Simulation summary

With TASK, we obtain for rhombohedral GaSSb$_3$Te$_5$ (space group R3m) (at 2 GPa) an electronic density of states near the Fermi level (within about 0.2 eV) of 0.074 states/eV per atom.
With HISS, we obtain for orthorhombic Au$_5$Pd (space group Cmmm) (in the NiAu$_5$ lattice) a calculated band gap of 0.00 eV.
Calculations on tetragonal GeTiV (space group I4/mmm) with DFT (LDA) yield an electronic density of states near the Fermi level (within about 0.2 eV) of 0.604 states/eV per atom.
Calculations on trigonal AlAs$_2$BaO$_8$ (space group P$\bar{3}$m1) (in the BaAlP$_2$O$_8$ lattice) with SCAN+rVV10 yield an electronic density of states near the Fermi level (within about 0.4 eV) of 0.520 states/eV per atom.
With hybrid DFT (HSE06), we obtain for monoclinic Cl$_6$In$_2$Ti (space group C2/m) a calculated direct gap E$_g$,dir of 2.136 eV.
With PBEsol on HSE06 bands with spin–orbit coupling, we obtain for rhombohedral InTe (space group R3m) a μ$_n$ (directional avg., T = 300 K) of 981.2 cm2/V·s, a μ$_e$,ab (300 K) of 850.3 cm2/V·s, a μ$_e$ along c at room temperature of 1243 cm2/V·s, a direction-averaged hole drift mobility at room temperature of 343.5 cm2/V·s, a μ$_h$,ab (300 K) of 155.7 cm2/V·s and a μ$_h$ along c at room temperature of 719.0 cm2/V·s. Experimentally, InTe (I4/mcm) has a hole mobility of 21 cm²/(V s) (polycrystal, 6.8e+19 carriers per cm³, 295 K, Hall mobility, Hall effect and resistivity), a hole mobility of 35 cm²/(V s) (single crystal, 7.5e+19 carriers per cm³, in the basal plane, 300 K, Hall mobility, Hall effect and resistivity along [110]) and a hole mobility of 10 cm²/(V s) (single crystal, 7.5e+19 carriers per cm³, 300 K, Hall mobility, Hall effect and resistivity along c).
With M08-HX, we obtain for KRb3Cl4F4 (space group Amm2) a calculated direct gap E$_g$,dir of 7.843 eV.
Calculations on tetragonal LaSr (space group P4/nmm) (in the CaLa lattice) with hybrid DFT (HSE06) (remark: doubtful) yield a mean Fermi speed of 2.294 10⁵ m/s.
Calculations on Hf2SnTe3H6 (space group Cm) with DFT (PBEsol) yield a K$_0$ of 74 GPa.
Calculations on trigonal IrRbSe$_2$ (space group P$\bar{3}$m1) with DFT (LDA) yield a heat of formation of -0.61 eV/atom.
Calculations on monoclinic O$_4$SiTi (space group P2/c) with WC yield a harmonic mean of the directional hole effective masses of 1.679 mₑ.
With DFT (PBEsol), we obtain for InNZr$_2$ MAX phase (-1% equibiaxial strain in (11$\bar{2}$0)) an electronic density of states near the Fermi level (within about 0.2 eV) of 0.407 states/eV per atom, a strain energy per atom of 2.900 meV/atom and a mean in-plane stress (negative in compression) of -2.795 GPa.